First-principles data

Measurements on unstrained Sr3CdIrO6 (R-3c) find a = 9.657 Å (powder). Sr3CdIrO6 (R-3c, rhombohedral) ((0001)-plane biaxial strain: +1.6%) was studied in DFT-LDA, where its lattice constant a equals 9.560 Å, its lattice constant c equals 11.46 Å, its density equals 7.291 g/cm³, its mean distance to the nearest neighbour equals 2.168 Å, its shortest distance from O to its first shell of neighbours equals 2.008 Å and its longest distance from O to its first shell of neighbours equals 2.008 Å.
Within PET-OMat-S (machine-learned potential), Ge4C (C2/m, monoclinic) is found to have a volume of 18.5 Å³ per atom.
Within PBE0@PBE, NaAgCl2 (P4/mmm, tetragonal) ((110)-plane biaxial strain: +2.4%) is found to have a computed band gap of 3.52 eV.
Cu2ZnSnO4 (P4mm) (at 6 GPa) was studied in DFT-LDA (remark: doubtful: the cell's symmetry or starting geometry may have kept it from a lower structure), where its density of states within about 0.2 eV of the Fermi level equals 0.344 states/eV per atom.